GW (G0W0@PBE) run on cubic BaTiO3 in Pm-3m, -1.2% biaxial strain in the (001) plane finished: calculated minimum direct band gap = 3.169 eV [measured: unstrained BaTiO3 (Pm-3m): band gap 3.41 eV (thermal gap from high-temperature equilibrium conductivity (above 600 C), conductivity minimum vs PO2)]
DFT-PBEsol run on MnCo3Ni in R3m finished: length of lattice vector a = 2.436 Å, c lattice constant = 29.99 Å, crystallographic density Dx = 9.389 g/cc, average nearest-neighbor distance = 2.411 Å, shortest Co–neighbor distance in the first coordination shell = 2.394 Å, longest Co–X distance (X = first-shell neighbor) = 2.478 Å
PBEsol+D3(BJ) run on InGaNAs in P3m1, No. 156 finished: density of states within about 0.2 eV of the Fermi energy = 0.118 states/eV per atom
WC run on CeNiAs in P63/mmc finished: density of states within about 0.2 eV of the Fermi energy = 2.018 states/eV per atom, maximum local spin moment = 0.000 Bohr magnetons
PET-OMat-S (machine-learned potential) run on ZrMoN2 in P-3m1 finished: elastic stiffness c44 = 183.1 GPa, Voigt-Reuss-Hill Poisson ratio ν_VRH = 0.261, speed of sound (longitudinal, polycrystalline) = 7.552 km/s, speed of sound (shear waves, polycrystal) = 4.294 km/s, elastic Debye temperature θD = 635.3 K
PBE0 run on PbGeTi2O6 in I4mm, No. 107 finished: calculated minimum direct band gap = 4.686 eV
DFT-PBEsol run on Na2MnGeS4 in I-42m finished: length of lattice vector a = 7.126 Å, c lattice constant = 6.212 Å, crystallographic density Dx = 3.178 g/cc, average nearest-neighbor distance = 2.453 Å, shortest S–neighbor distance in the first coordination shell = 2.242 Å, longest S–X distance (X = first-shell neighbor) = 2.422 Å
DFT-PBEsol run on Mg4GeSiO8 in F-43m, on the lattice of Mg4PbSiO8 finished: average nearest-neighbor distance = 1.866 Å, mean Ge-site bond distance (CN = 4) = 1.820 Å
DFT-PBEsol run on RbInCu2O4 in Amm2, No. 38 finished: density of states within about 0.2 eV of the Fermi energy = 0.554 states/eV per atom
DFT-HSE06 run on CdSnO3 in R3m, No. 160 finished: calculated energy band gap = 1.03 eV [measured: CdSnO3 (Pnma): band gap 3.0 eV (powder)]
DFT-PBEsol run on MgZnO2 in Pmc21, No. 26, +1% uniaxial strain along [100] (remark: without LO-TO splitting) finished: highest phonon wavenumber at q = 0 (without LO–TO splitting) = 544 cm^-1
DFT-PBE run on L12 ScIr3 in Pm-3m, No. 221 finished: density of states within about 0.2 eV of the Fermi energy = 1.050 states/eV per atom, Hill shear modulus = 118.3 GPa, Young's modulus E in the Hill approximation = 305.7 GPa, elastic stiffness c11 = 335.9 GPa, elastic stiffness c12 = 199.6 GPa, elastic stiffness c44 = 171.1 GPa
DFT-PBE run on wurtzite InP in P63mc finished: Hill shear modulus = 31.07 GPa, Young's modulus E in the Hill approximation = 79.40 GPa, total energy per atom referenced to the zinc-blende (B3) structure = 5.99 meV atom⁻¹, Voigt-Reuss-Hill Poisson ratio ν_VRH = 0.278, empirically predicted hardness HV = 4.692 GPa [measured: InP (F-43m): shear modulus 34.3 GPa (isotropic average of measured elastic constants), Poisson's ratio 0.292 (isotropic average of measured elastic constants), microindentation hardness 4.3 GPa (300 K); InP (zincblende, F-43m): Young's modulus 92 GPa (single crystal, 300 K, any direction within (111) plane, derived from measured elastic constants, ultrasound velocity)]
DFT-PBE run on cubic CsPbF3 in Pm-3m, +2% biaxial strain in the (001) plane (remark: doubtful) finished: softest optical mode frequency at q = 0 (negative if unstable) = -58.15 cm^-1
DFT-PBE run on Ta5Ge3 in I4/mcm, No. 140, -1% uniaxial strain along [110] finished: length of lattice vector a = 6.641 Å, c lattice constant = 12.14 Å, crystallographic density Dx = 13.93 g/cc, average nearest-neighbor distance = 2.642 Å, shortest Ge–neighbor distance in the first coordination shell = 2.555 Å, longest Ge–X distance (X = first-shell neighbor) = 3.035 Å [measured: unstrained Ta5Ge3 (α, tetragonal, I4/mcm): a = 6.6, c = 12.01 Å]
DFT-PBE run on Na2TaNbO6 in R3, +1% uniaxial strain along [0001] (remark: doubtful) finished: directional harmonic mean hole mass ⟨1/mh*⟩⁻¹ = 3.164 mₑ